SiO2 (C2/c): calculated and measured properties

Volume. Calculations give 13.79 Å³/atom with PBE. Measurements give 12.67 Å³/atom (298 K, diffraction).